Task: estimate the GGA-PBEsol result for Co2YSi2 [I4/mmm].
Answer: atomic volume 14.2 Å³ per atom

Task: estimate the SevenNet-l3i5 (machine-learned potential) result for Ag2AlGaSe4 [Aem2].
Answer: formation enthalpy -0.49 eV atom⁻¹

Q: What does DFT-LDA give for Ga4AsSb3 [Cm] (at 2 GPa)?
A: The atomic volume is 25.9 Å³ per atom.

Task: estimate the SevenNet-0 (machine-learned potential) result for delafossite cuprous chromite (remark: not the ground state).
Answer: atomic volume 11.5 Å³ per atom
When it is measured, the volume is 10.91 Å³/atom (diffraction).

Task: estimate the GGA-PBEsol result for CdSnPbTe3 [I4mm].
Answer: atomic volume 30.6 Å³ per atom

Q: What does TPSS give for Sn2NiPdAg4 [Pm]?
A: The density of states N(E) averaged over approximately E_F ± 0.2 eV is 0.426 states/eV per atom.

Q: What does GGA-PBEsol give for ZrCo2Si6 [P-3m1] (under biaxial strain of +2% in the (11-20) plane)?
A: The atomic volume is 14.7 Å³ per atom.

Task: estimate the DFT-LDA result for Ni6CSi2 [P-62m].
Answer: density of states N(E) averaged over approximately E_F ± 0.2 eV 0.285 states/eV per atom

Task: estimate the GGA-PBE result for a sheet of ZrSnS4.
Answer: CBM depth below vacuum 6.28 eV

Q: What does r2SCAN meta-GGA give for SiGe [P63/mmc] (remark: doubtful: it includes the strain energy of another functional's geometry)?
A: The structural energy difference relative to the Pm form is 448.0 meV per atom.

Task: estimate the GLLB-SC result for Cs2AgBiCl6 double perovskite [Fm-3m] (-3.6% biaxial strain in the (111) plane, other dimensions held).
Answer: orientationally averaged effective hole mass (harmonic average) 0.419 m_0

Task: estimate the r2SCAN meta-GGA result for a 2D form of lead(II) sulfide.
Answer: theoretical electronic band gap 2.12 eV

Q: What does GGA-PBEsol give for HfCuSrO4 [I4mm] (at 10 GPa)?
A: The atomic volume is 11.5 Å³ per atom.

Task: estimate the EAM (force field) result for NiAl7 [Cmmm] (-1% uniaxial strain along [100]).
Answer: atomic volume 15.2 Å³ per atom

Task: estimate the SevenNet-l3i5 (machine-learned potential) result for TlRu2Li [I4/mmm].
Answer: atomic volume 15.7 Å³ per atom

Task: estimate the PET-OMAD-S (machine-learned potential) result for a 2D form of Bi4SeTe5 (ε = +2% along the shortest lattice translation, zero transverse strain).
Answer: energy relative to the unstrained structure 1.754 meV per atom and in-plane uniaxial stress (+ tensile, − compressive) 0.875 N/m

Task: estimate the GGA-PBEsol result for LaBa2SbO6 [C2/m] (at 6 GPa).
Answer: largest La–ligand distance in the first coordination shell 2.312 Å and volume change -4.185 %

Q: What does GGA-PBEsol give for HfGe3O8 [C2/m] (in the TiGe3O8 lattice)?
A: The average distance from each atom to its closest neighbor is 1.881 Å and the ⟨d_NN⟩ (Hf site, 6-fold coordination) is 2.018 Å.

Q: What does r2SCAN meta-GGA give for Bi2PrO4I [P4/mmm]?
A: The net magnetic moment μ is 0.24 μB/atom.

Task: estimate the PET-MAD-S 1.6 (machine-learned potential) result for Ge3Si2C7 [Cm] (+2.4% biaxial strain in the (100) plane).
Answer: energy relative to the unstrained structure 14.67 meV per atom and half-trace of the in-plane stress tensor (compression negative) 7.809 GPa

Q: What does PET-OMat-S+D3(BJ) (machine-learned potential) give for In5PAs4 [Cm]?
A: The formation enthalpy is -0.17 eV atom⁻¹.

Task: estimate the PET-OMat-S (machine-learned potential) result for Ni2BaGeSi [I4mm].
Answer: formation enthalpy -0.47 eV atom⁻¹

Task: estimate the vdW-DF-cx result for GeSn4C [P3m1].
Answer: density of states N(E) averaged over approximately E_F ± 0.2 eV 0.248 states/eV per atom

Task: estimate the GGA-PBE result for ZnTa3 [Pmm2].
Answer: theoretical electronic band gap 0.00 eV

Q: What does GGA-PBE give for cobalt monogermanide [R-3m]?
A: The net magnetic moment μ is 0.09 μB/atom.

Task: estimate the PET-OMat-S (machine-learned potential) result for Au4PbGeP4 [Amm2].
Answer: atomic volume 20.9 Å³ per atom

Task: estimate the PET-OMAD-S (machine-learned potential) result for LuTaO4 [P-4m2] (at 4 GPa).
Answer: atomic volume 10.8 Å³ per atom
In the lab, LuTaO4 (P2/c) at ambient pressure shows a volume of 11.92 Å³/atom (diffraction).

Task: estimate the GGA-PBE result for ZrTiN2 [R-3m] (at 10 GPa).
Answer: a 3.102 Å, lattice parameter c 15.12 Å, density 6.609 g/cm^3, average distance from each atom to its closest neighbor 2.165 Å, distance from titanium to the closest atom in its first coordination shell 2.140 Å and largest Ti–ligand distance in the first coordination shell 2.140 Å

Q: What does vdW-DF-cx give for ZnCa2Ge [Fmmm]?
A: The theoretical electronic band gap is 0.00 eV.

Task: estimate the DFT-LDA result for fluorite-type Ga2Pt.
Answer: density of states N(E) averaged over approximately E_F ± 0.2 eV 0.441 states/eV per atom and mean Fermi speed 9.285 10⁵ m/s

Task: estimate the rev-vdW-DF2 result for nickel(II) chloride [P-3m1] (at 3 GPa).
Answer: highest spin magnetic moment among all atomic sites 1.410 μB and enthalpy difference with respect to the R-3m structure -2.21 meV per atom
When NiCl2 (R-3m) at ambient pressure is measured, the ordered moment is 2.11 μB (for Ni).

Q: What does r2SCAN meta-GGA give for SiSn [Pm-3m]?
A: The atomic volume is 20.9 Å³ per atom.